monoclinic SrZn(SO₃)₂ (P2₁/c, No. 14), (011) surface plane, slab: large; the study of adsorption in HSE06 (starting from r2SCAN's structures); CO adsorption energy (HSE06) -0.32 eV
trigonal CaSiTeO₆ (P312, No. 149); r2SCAN; bulk modulus B 130 GPa
defect chalcopyrite zinc selenogallate; HSE06; calculated band-gap energy 2.56 eV; vs observed: band gap 2.2 eV (defect chalcopyrite, 298 K, approximate)
tetragonal copper indium selenide (P4̄m2, No. 115); r2SCAN+rVV10; volume 24.2 A^3/atom; vs observed: CuInSe2 (I-42d): volume 24.26 Å³/atom (diffraction)
monoclinic Ba₅In (C2/m, No. 12); r2SCAN+rVV10; heat of formation -0.21 eV atom⁻¹
hexagonal Zr₅Sb₃ (P6₃/mcm, No. 193); r2SCAN; calculated density 7.55 g/cm^3; energy relative to competing phases 21 meV atom⁻¹; cohesive energy 5.28 eV atom⁻¹; DOS(E_F) 0.69 per eV per atom
monoclinic Fe₈Ni (C2/m, No. 12), (310) surface plane; r2SCAN; specific surface energy 2.61 J m⁻²
hexagonal TaRu₅ (P6̄2m, No. 189); r2SCAN; calculated density 13.38 g/cm^3; energy relative to competing phases 75 meV atom⁻¹; cohesive energy 6.68 eV atom⁻¹; DOS(E_F) 1.07 per eV per atom
orthorhombic Cu₂GeTeS₂ (Imm2, No. 44), substitutional Nb impurity at the Cu site (Nb_{Cu}); the study of a defect (r2SCAN, along one configuration coordinate); defect emission linewidth (FWHM) at T = 300 K 0.20 eV; Huang-Rhys factor of the defect 5.9
trigonal Mg₂Ga₂Se₄S (P3̄m1, No. 164), start: r²SCAN, carriers: electrons; G0W0 from r2SCAN, with spin-orbit coupling where it matters, at 300 K; G0W0 electron density-of-states effective mass 0.18 mₑ
baddeleyite (zirconium oxide); r2SCAN; electron polaron level depth (E_CBM − ε_pol) 0.67 eV; stabilization energy due to electron self-trapping 0.10 eV; small electron polaron binding energy on a metal or metalloid site 0.10 eV
RhCd12As23 (P1), (010) surface; r2SCAN+rVV10; specific surface energy 0.66 J m⁻²
Sr4Ag3Cd (Pmm2), neutral Sr vacancy; r2SCAN; change in total supercell magnetisation on introducing a vacancy 0.00 μB
monoclinic AgSn₃Te₄ (P2/c, No. 13); r2SCAN+rVV10; lowest antisite pair formation energy -0.01 eV
GeSiTe3 (P-31m); HSE06; calculated density 5.33 g/cm^3; energy relative to competing phases 49 meV atom⁻¹
tetragonal UMg₂Rh₅ (I4/mmm, No. 139); r2SCAN; calculated band-gap energy 0.00 eV
tetragonal NbMo₂O₆ (P4₂nm, No. 102); r2SCAN+U; heat of formation -2.40 eV atom⁻¹
rhombohedral CdAlBiTe (R3m, No. 160); the study of doping limits (r2SCAN, against HSE06's band edges); n-type doping limit below the CBM -0.52 eV; p-type doping limit above the VBM 0.19 eV
BaCuSi2O6 (I4/mmm), (001) surface; r2SCAN; molecular CH₄ adsorption energy (DFT, r2SCAN) -0.18 eV
orthorhombic Ca₃Al₂Si₂ (Immm, No. 71); r2SCAN; shear modulus 39 GPa; Young's modulus E 93 GPa
hexagonal Er₃CuGa₂Al₃ (P6̄2m, No. 189); r2SCAN; heat of formation -0.68 eV atom⁻¹
monoclinic Li₄Mn₃Ti₅O₁₆ (P2₁, No. 4); r2SCAN+U; volume 10.6 A^3/atom
monoclinic LiNb₇O₁₂ (P2₁/c, No. 14), (010) surface plane; r2SCAN; H₂O adsorption energy (ΔE_ads) at a cationic metal or metalloid center -1.16 eV; NH₃ adsorption energy (ΔE_ads) at a cationic metal or metalloid center -1.36 eV; adsorption energy difference (H₂O minus NH₃) at a metal or metalloid cation site 0.20 eV
rhombohedral CuGe₆₄ (R3̄m, No. 166); r2SCAN; shear modulus 45 GPa; Young's modulus E 111 GPa